First-principles data

Q: What does DFT (LDA) give for trigonal zinc beryllium nitride (ZnBe5N4) (space group P3m1, trigonal) (compare: mixture)?
A: The V0 (LDA) is 7.23 A^3/atom and the E_f (LDA) is -1.082 eV per atom.

Task: estimate the DFT (LDA) result for tetragonal yttrium platinum silicide (YPt2Si2) (space group P4/nmm, tetragonal) (compare: elements).
Answer: V0 (LDA) 16.55 A^3/atom and E_f (LDA) -1.171 eV per atom

Q: What does DFT (LDA) give for scheelite-type NaIO4 (compare: mixture)?
A: The V0 (LDA) is 12.83 A^3/atom and the E_f (LDA) is -0.866 eV per atom.
Experiment gives it a volume of 14.18 Å³/atom (diffraction) and a formation enthalpy of -429.3 kJ/mol (298.15 K).

Task: estimate the DFT (LDA) result for Heusler LuPt2In (compare: structure).
Answer: V0 (LDA) 17.73 A^3/atom and E_f (LDA) -0.937 eV per atom

Task: estimate the DFT (LDA) result for Au6SeS3 (space group P1) (compare: mixture).
Answer: V0 (LDA) 22.06 A^3/atom and E_f (LDA) 0.036 eV per atom

Q: What does DFT (LDA) give for tetragonal lanthanum iridium arsenide (LaIrAs) (space group I4_1md, tetragonal) (compare: mixture)?
A: The V0 (LDA) is 21.12 A^3/atom and the E_f (LDA) is -1.015 eV per atom.

Task: estimate the DFT (LDA) result for orthorhombic uranium vanadium boride (UVB4) (space group Cmmm, orthorhombic) (compare: structure).
Answer: V0 (LDA) 9.52 A^3/atom, E_f (LDA) -0.633 eV per atom and largest atomic magnetic moment in the local density approximation 0.00 Bohr magnetons

Task: estimate the DFT (LDA) result for trigonal Na2SO3 (space group P-3, trigonal) (compare: mixture).
Answer: V0 (LDA) 12.26 A^3/atom and E_f (LDA) -1.930 eV per atom
In the lab, Na2SO3 (P-3) shows a volume of 13.10 Å³/atom (diffraction) and a formation enthalpy of -1.885 eV/atom (298 K).